According to GGA-PBE, CoNiGeSi (P21, no. 4) (-1.5% (100) biaxial strain, out-of-plane dimension fixed) has a total DOS at the Fermi energy of 0.468 states/eV per atom, an energy relative to the unstrained structure of 6.828 meV/atom and an average in-plane stress (σxx + σyy)/2 (tensile > 0) of -6.133 GPa. According to MACE-MPA-0+D3(BJ) (machine-learned potential), LaLuAl2O6 (R32, no. 155) (uniaxially strained by -1% along [0001]) has an energy relative to the unstrained structure of 1.161 meV/atom and a uniaxial tensile stress (negative in compression) of -3.603 GPa. According to PBE+D3(BJ), WMoSe3Te (P3m1, no. 156) (+2% (0001) biaxial strain, out-of-plane dimension fixed) has a ⟨dNN⟩ of 2.578 Å, a shortest Te–X distance (X in the first shell) of 2.705 Å and a maximum distance from Te to its first-shell neighbors of 2.713 Å. According to LAK, Nb3MoN4 (Pmm2, no. 25) (uniaxially strained by +1.5% along [010]) has an electronic DOS in a window of about ±0.2 eV centered on the Fermi energy of 0.262 states/eV per atom. At the GGA-PBEsol level, SiGe3O8 (Immm) (-3% biaxial strain in the (001) plane) shows a maximum distance from O to its first-shell neighbors of 1.935 Å and a perpendicular strain ε⊥ along the (001) normal of 0.991 %. According to GGA-PBEsol, Ti4Si3Ge (Pmmm) has an electronic DOS in a window of about ±0.4 eV centered on the Fermi energy of 0.604 states/eV per atom. According to r²SCAN, TaVP2 (C2, no. 5) ((001) in-plane biaxial strain of +1%) has an energy relative to the unstrained structure of 3.807 meV/atom and an average in-plane stress (σxx + σyy)/2 (tensile > 0) of 4.208 GPa. According to PET-MAD-S 1.6 (machine-learned potential), In3Ga5N4As4 (P3m1) has a V/N of 18.3 A^3/atom. At the GGA-PBE level, ordered Sc0.5Al0.5N (P3m1, no. 156) (at 8 gigapascals) (remark: without LO-TO splitting) shows a top zone-centre optical mode of 687 1/cm. According to PET-MAD-S 1.6 (machine-learned potential), Sn3Si4Ge7 (R3m) (+0.8% biaxial strain in the (0001) plane) has a V/N of 24.7 A^3/atom. According to rSCAN, AsTaO4 (Pmn21) (remark: doubtful: it includes the strain energy of another functional's geometry) has a formation enthalpy of -2.15 eV atom⁻¹. At the MACE-MPA-0 (machine-learned potential) level, VTaN2 (P-3m1) shows a shear modulus (VRH average) of 116.5 GPa, a Young's modulus E in the Hill approximation of 306.1 GPa, a stiffness matrix element C11 of 448.8 GPa, a stiffness matrix element C12 of 198.7 GPa, a stiffness matrix element C13 of 171.8 GPa and a stiffness matrix element C33 of 476.2 GPa. According to PET-MAD-S 1.6 (machine-learned potential), Sr2NbTiO6 (P4/mmm, no. 123) has a V/N of 12.6 A^3/atom. According to r²SCAN, RhPtAl2 (P4/mmm, no. 123) has a V/N of 13.8 A^3/atom. According to PET-OMAD-S+D3(BJ) (machine-learned potential), Cd3ZnSe4 (P21) has a lowest zone-centre optic mode frequency (negative when imaginary) of 29.44 1/cm. At the GGA-PBE level, HgZnSeTe (P3m1) shows a V/N of 30.0 A^3/atom. Experiment gives unstrained Li2ZnSnSe4 (monoclinic, Pc) a density of 4.362 g/cm³ (calculated from X-ray cell). At the GGA-PBE level, Li2ZnSnSe4 (I-4, no. 82) ((001) in-plane biaxial strain of +2%) shows a unit-cell parameter a of 6.104 Å, a lattice constant c of 11.12 Å, a density of 4.117 g cm⁻³, a ⟨dNN⟩ of 2.528 Å, a shortest Sn–X distance (X in the first shell) of 2.576 Å and a maximum distance from Sn to its first-shell neighbors of 2.576 Å. According to optB88-vdW, WTi2 (I4/mmm, no. 139) ((001) in-plane biaxial strain of -1.5%) has an electronic DOS in a window of about ±0.2 eV centered on the Fermi energy of 1.636 states/eV per atom and a mean magnitude of the group velocity on the Fermi surface of 2.873 10⁵ m/s. According to RPBE, Pd2AuIn (Fm-3m, no. 225) has an electronic DOS in a window of about ±0.2 eV centered on the Fermi energy of 0.365 states/eV per atom and a mean magnitude of the group velocity on the Fermi surface of 9.310 10⁵ m/s. At the GFN1-xTB (tight binding) level, ordered Ge0.1Si0.9 (R3m, no. 160) (+2% uniaxial deformation along [1-100], cell otherwise fixed) shows an effective mass of electrons of 0.34 m0. At the GGA-PBE level, Mn2PdZn (P4/mmm, no. 123) (+1% (001) biaxial strain, out-of-plane dimension fixed) shows a ⟨dNN⟩ of 2.684 Å, a shortest Mn–X distance (X in the first shell) of 2.680 Å and a maximum distance from Mn to its first-shell neighbors of 3.196 Å. According to MACE-MPA-0 (machine-learned potential), ordered Ge0.1Sn0.9 (R3m, no. 160) (remark: without LO-TO splitting) has a top zone-centre optical mode of 181 1/cm. According to GGA-PBE, a freestanding sheet of MoS2 (using the MoSe2 cell parameters) has an IP of 5.70 eV. At the GGA-PBEsol level, AlV3O6 (Pm) shows a V/N of 9.9 A^3/atom. According to Stillinger-Weber (force field), Hg5S3SeTe (Imm2, no. 44) (remark: without LO-TO splitting) has a top zone-centre optical mode of 343 1/cm. According to optB88-vdW, Re2Mo2SeTe7 (Pm) has an electronic DOS in a window of about ±0.4 eV centered on the Fermi energy of 0.451 states/eV per atom. According to GGA-PBE, Mn2PCl (R-3m, no. 166) (at 3 gigapascals) has a V/N of 17.0 A^3/atom. Experimentally, unstrained Si3N4 (P63/m) has a volume of 10.40 Å³/atom (295 K, diffraction). According to GGA-PBEsol, γ-Si3N4 ((001) in-plane biaxial strain of +0.8%) has a V/N of 8.4 A^3/atom. At the PET-MAD-S 1.6 (machine-learned potential) level, Sc2InBN4 (P2/m) shows a bulk elastic modulus of 107 GPa. According to r²SCAN, NbP (P-6m2, no. 187) has a V/N of 16.0 A^3/atom. At the SCAN level, Ti2ZrC3 (I4/mmm, no. 139) shows an electronic DOS in a window of about ±0.2 eV centered on the Fermi energy of 0.124 states/eV per atom. According to GGA-PBEsol, DyHf2Zr (Pmm2, no. 25) has a V/N of 23.1 A^3/atom.